First-principles data

- FeSi-type GaPd: r2SCAN+D3 average volume per atom 14 Å³ per atom [observed: volume = 14.68 Å³/atom (295 K, diffraction)]
- olivine-type Cd2GeO4 [Pnma], at the r2SCAN geometry: r2SCANh computed smallest direct gap 2.58 eV
- chalcopyrite ZnSiP2 [I-42d]: BLYP average volume per atom 20 Å³ per atom
- orthorhombic Sb2Se3 [Pnma]: r2SCAN meta-GGA longitudinal sound speed cl 2.45 km/s, transverse speed of sound 1.39 km/s, Debye temperature (ΘD) 139 K [observed: Debye temperature = 240 K (orthorhombic)]
- Ni2HfGa [Fm-3m]: optB88-vdW unit-cell parameter a 6.071 Å [observed: a = 6.045 Å (diffraction)]
- Be2(BO3)(OH) [Pbca]: B3LYP computed bandgap energy 7.9 eV
- NaYTe4O10 [P42/nbc], on the r2SCAN structure: G0W0 and the Bethe-Salpeter equation, for the lowest exciton, which may be dark or indirect computed optical band gap 4.67 eV
- rock-salt LaSe [Fm-3m]: r2SCANh average volume per atom 28 Å³ per atom [observed: volume = 27.60 Å³/atom (diffraction)]
- beta-Pt3Nb: BLYP average volume per atom 17 Å³ per atom [observed: volume = 15.35 Å³/atom (diffraction)]
- Co2ZnO4 [Fd-3m]: DFT-LDA computed bandgap energy 0.7 eV [observed: Co2ZnO4 (Fd-3m): band gap = 1.3 eV (film, x-ray photoemission and absorption with optical spectroscopy)]
- α-MgH2 [P42/mnm], on the r2SCAN structure: CAM-B3LYP computed bandgap energy 8.1 eV
- CsCl-type LuPd [Pm-3m]: GGA-PBE unit-cell parameter a 3.446 Å [observed: a = 3.415 Å (diffraction)]
- BaCuSeF [P4/nmm]: PBE+D3 unit-cell parameter a 4.195 Å, c lattice constant 9.092 Å [observed: a = 4.239, c = 9.122 Å]
- orthorhombic NiSi [Pnma]: HSE06+D3 average volume per atom 11 Å³ per atom [observed: volume = 12.15 Å³/atom (diffraction)]
- seligmannite (CuPbAsS3): optB86b-vdW computed bandgap energy 0.8 eV [observed: band gap = 1.33 eV (295 K)]
- Sn4Ni3 [C2/m]: GGA-PBEsol compression modulus 116 GPa
- rock-salt BaS [Fm-3m]: GGA-PBEsol compression modulus 46 GPa [observed: bulk modulus = 55.1 GPa (powder, isothermal, pressure derivative assumed 5.5, static compression)]
- KPb2Cl5 [P21/c], on the r2SCAN+rVV10 structure: G0W0 from HSE06 (remark: it relaxed far from the starting structure) computed smallest direct gap 5.96 eV [observed: band gap = 4.79 eV (monoclinic)]
- VNaSi2O6 pyroxene: B3LYP E_f -2.9 eV/atom
- melilite-type ZnCa2Si2O7: revPBE+D3 computed smallest direct gap 4.54 eV
- low-temperature GeS2 [Fdd2]: HSEsol (remark: it relaxed far from the starting structure) computed bandgap energy 3.6 eV [observed: GeS2 (amorphous): optical gap = 3.07 eV (298 K, Tauc gap)]
- body-centered cubic Na: LAK average volume per atom 37 Å³ per atom [observed: volume = 37.71 Å³/atom (5 K, diffraction)]
- pyrochlore Ti2Y2O7 [Fd-3m], at the r2SCAN geometry: DD-r2SCANH with spin-orbit coupling computed smallest direct gap 4.96 eV
- Tl4CdI6 [P4/mnc]: revPBE+D3 E_f -0.6 eV/atom
- rock-salt SrO: HSEsol ωTO(Γ) 219 cm⁻¹ [observed: zone-centre TO phonon = 229 cm⁻¹]
- FeB-type TiB: r2SCAN-L E_f -0.8 eV/atom [observed: formation enthalpy = -38.3 kcal/mol (298 K, high-temperature equilibrium)]
- Ba2V4Te3O18 [C2/c]: vdW-DF2 E_f -2.4 eV/atom
- phenakite-type MoLi2O4: GGA-PBEsol static relative permittivity 6 [observed: static permittivity = 5.61 (rhombohedral, ceramic, microwave frequency, 95.7% dense, cold sintered)]
- magnetite (Fe3O4) [Fd-3m]: HSEsol spin magnetic moment of Fe 3.96 μ_B [observed: ordered moment = 3.82 μB (for Fe, A site, polarized neutron diffraction)]
- Mg2Ca [P6_3/mmc]: rVV10 average volume per atom 28 Å³ per atom [observed: volume = 28.74 Å³/atom (293 K, diffraction)]
- defect chalcopyrite HgGa2Se4 [I-4]: RPBE average volume per atom 29 Å³ per atom
- Nb5Si3 [I4/mcm]: r2SCAN+rVV10 E_f -0.8 eV/atom [observed: formation enthalpy = -485.3 kJ/mol (298 K)]